Calculated properties

A phosphorus-on-tellurium substitution (site 5 of 5) in ordered Sn0.2Ge0.8Te (Cm) (on 1 of 15 sublattice sites) was studied in PBEsol, where its a equals 7.417 Å, its unit-cell parameter b equals 4.160 Å, its lattice parameter c equals 17.25 Å, its average distance from the dopant site to its 6 nearest neighbors equals 2.705 Å and its ΔV_atom/V_atom equals -2.804 %. HfO2 (hafnium oxide) (P42/nmc) was studied in PBEsol, where its a equals 3.567 Å and its lattice parameter c equals 5.166 Å. GaAlBP3 (P3m1) was studied in r2SCAN, where its a equals 3.649 Å and its lattice parameter c equals 9.103 Å. Al6PAs5 (Cm) was studied in PBEsol, where its a equals 6.913 Å, its unit-cell parameter b equals 11.97 Å and its lattice parameter c equals 6.913 Å. Within r2SCAN, HgAl4Sb4Te (Cm) is found to have an a of 7.628 Å, a unit-cell parameter b of 4.419 Å, a lattice parameter c of 18.30 Å, a crystal density of 5.016 g/cc, a ⟨d_NN⟩ of 2.674 Å and an average nearest-neighbor distance around Al (CN = 4) of 2.683 Å. Within r²SCAN+D3(BJ), the niobium molybdenum selenide Nb2MoSe6 (C2/m) is found to have an a of 16.33 Å, a unit-cell parameter b of 3.439 Å, a lattice parameter c of 7.484 Å, a crystal density of 6.391 g/cc, a ⟨d_NN⟩ of 2.534 Å and a lattice angle β of the conventional cell of 110.9 degrees. Within r2SCAN, the scandium hafnium boride ScHf2B6 (P-31m) is found to have an a of 5.434 Å and a lattice parameter c of 3.488 Å. Au substituting for Ru in RuFeIrSi (F-43m) (25% Au) was studied in PBEsol, where its a equals 5.913 Å, its average distance from the dopant site to its 8 nearest neighbors equals 2.604 Å and its ΔV_atom/V_atom equals 2.009 %. Within r2SCAN, LaSF (lanthanum fluorosulfide) (P-6m2) is found to have an a of 4.138 Å and a lattice parameter c of 4.030 Å. Within r2SCAN, Cd substituting for Sc in ScCu2InO4 (C2/m) (1 in 4) is found to have an a of 11.67 Å, a unit-cell parameter b of 3.279 Å, a lattice parameter c of 11.37 Å, an average distance from the dopant site to its 6 nearest neighbors of 2.299 Å and a ΔV_atom/V_atom of 1.545 %. VNi2Ga (Fm-3m) was studied in r2SCAN, where its a equals 5.744 Å, its crystal density equals 8.344 g/cc, its ⟨d_NN⟩ equals 2.487 Å and its average nearest-neighbor distance around V (CN = 8) equals 2.487 Å. Measurements on it find a = 5.806 Å (diffraction). Within r2SCAN, a mercury-on-zinc substitution (next to 8 Hf, 1 Pt and 5 Zn) in intermetallic Hf5PtZn4 (P4/mmm) (on 1 of 16 sublattice sites) is found to have an a of 3.339 Å, a lattice parameter c of 16.11 Å, an average distance from the dopant site to its 14 nearest neighbors of 3.096 Å and a ΔV_atom/V_atom of 0.996 %. Zirconium on a lattice site (16-fold site) in Ta (tantalum) (P63/mmc) (on 1 of 36 sublattice sites) was studied in r2SCAN, where its a equals 5.455 Å, its lattice parameter c equals 8.695 Å, its average distance from the dopant site to its 16 nearest neighbors equals 3.229 Å and its ΔV_atom/V_atom equals 0.638 %. An indium-on-magnesium substitution in ordered Mg0.25Hg0.75S (P-43m) (on 1 of 4 sublattice sites) was studied in r2SCAN, where its a equals 5.894 Å, its average distance from the dopant site to its 4 nearest neighbors equals 2.507 Å and its ΔV_atom/V_atom equals 1.807 %. Within r2SCAN, Nb substituting for Ti in Ti4Co7Ge6 (Im-3m) (1 in 8) is found to have an a of 7.602 Å, an average distance from the dopant site to its 12 nearest neighbors of 2.725 Å and a ΔV_atom/V_atom of 0.439 %. Se substituting for P in SrMgPd5P2 (P4/mmm) (1 in 8) was studied in r2SCAN, where its a equals 4.187 Å, its lattice parameter c equals 8.568 Å, its average distance from the dopant site to its 5 nearest neighbors equals 2.624 Å and its ΔV_atom/V_atom equals 2.259 %. Within r2SCAN, a tin-on-phosphorus substitution (site 1 of 2) in In6P2As3Sb (P3m1) (on 1 of 6 sublattice sites) is found to have an a of 4.037 Å, a lattice parameter c of 20.00 Å, an average distance from the dopant site to its 6 nearest neighbors of 3.005 Å and a ΔV_atom/V_atom of 1.842 %. Ti4Si2CN (P-3m1) was studied in r2SCAN, where its a equals 3.010 Å and its lattice parameter c equals 12.79 Å. Within HSE06, an indium-on-lead substitution in rubidium lead telluride Rb2PbTe2 (Ibam) (on 1 of 6 sublattice sites) is found to have an a of 8.378 Å, a unit-cell parameter b of 14.75 Å, a lattice parameter c of 7.663 Å, an average distance from the dopant site to its 4 nearest neighbors of 3.036 Å and a ΔV_atom/V_atom of -0.867 %. A tellurium-on-selenium substitution in Th2N2Se (P-3m1) (on 1 of 6 sublattice sites) was studied in r2SCAN, where its a equals 4.049 Å, its lattice parameter c equals 7.268 Å, its average distance from the dopant site to its 12 nearest neighbors equals 3.430 Å and its ΔV_atom/V_atom equals 1.454 %. Sn5As4P (I4/mmm) was studied in r2SCAN, where its a equals 4.037 Å, its lattice parameter c equals 28.63 Å, its crystal density equals 6.576 g/cc, its ⟨d_NN⟩ equals 2.829 Å and its minimum interatomic distance equals 2.779 Å. A hafnium-on-niobium substitution in zirconium niobium oxide ZrNb3O6 (R-3) (on 1 of 12 sublattice sites) was studied in HSE06, where its a equals 8.170 Å, its lattice parameter c equals 14.49 Å, its average distance from the dopant site to its 5 nearest neighbors equals 2.122 Å and its ΔV_atom/V_atom equals 0.670 %. Nb4MoSSe9 (R3m) was studied in rVV10, where its a equals 3.467 Å and its lattice parameter c equals 95.87 Å. Within r2SCAN, ordered InAs0.75Sb0.25 (I-42m) is found to have an a of 6.228 Å and a lattice parameter c of 12.44 Å.